compound & space group & system & measured & method & remark & volume [Å³ per atom] \\
\hline
tetragonal Li$_{2}$PbWO$_{6}$ & P4/m & - & - & r²SCAN+rVV10 & - & 11.9 \\
monoclinic IrNi$_{7}$Si$_{8}$ & Cm & external pressure of 6 GPa & - & PET-OMat-S (machine-learned potential) & doubtful: it relaxed to a cell whose proportions differ from the given one's by over 8% & 12.0 \\
MnFeAs & P4/nmm & - & volume = 14.00 Å³/atom (diffraction) & PET-OMat-S (machine-learned potential) & - & 13.6 \\
galena (PbS) & Fm-3m & - & volume = 25.91 Å³/atom (150 K, diffraction) & r2SCAN meta-GGA & - & 26.7 \\
C15 YAl$_{2}$ & - & (001) in-plane biaxial strain of +0.5% & - & DFT (PBE) & - & 20.5 \\
orthorhombic NbVN$_{2}$ & Pmm2 & uniaxial strain ε = -0.5% along [100] & - & DFT (PBEsol) & - & 9.5 \\
cubic Nb$_{6}$InSn & Pm-3 & - & - & DFT (PBEsol) & - & 18.1 \\
rhombohedral Zr$_{4}$WC$_{5}$ & R-3m & (0001) in-plane biaxial strain of -1% & - & DFT (PBEsol) & - & 12.0 \\
tetragonal ordered Zr$_{0.75}$Hf$_{0.25}$O$_{2}$ & P4/mmm & external pressure of 1.5 GPa & - & r2SCAN meta-GGA & - & 10.9 \\
cubic ordered Ga$_{0.5}$Al$_{0.5}$ & Pm-3m & - & - & LAK & - & 17.1 \\
orthorhombic LuYZrTa & Pmm2 & (001) in-plane biaxial strain of -2.25% & - & optB88-vdW & - & 23.6 \\
orthorhombic GaNbO$_{4}$ & Cmmm & - & GaNbO4 (C2): volume = 12.59 Å³/atom (diffraction) & DFT (PBE) & - & 11.4 \\
tetragonal Fe$_{6}$GaSi & P4/mmm & external pressure of 10 GPa & - & MACE-MPA-0 (machine-learned potential) & - & 11.1 \\
NbMoSe2Te2 & P-6m2 & - & - & PBE+D3(BJ) & - & 22.3 \\
KScZr2O6 & Pmm2 & - & - & DFT (PBE) & - & 14.5 \\
InAl2P3 & Pmm2 & +1% uniaxial strain along [010] & - & r2SCAN meta-GGA & - & 22.2 \\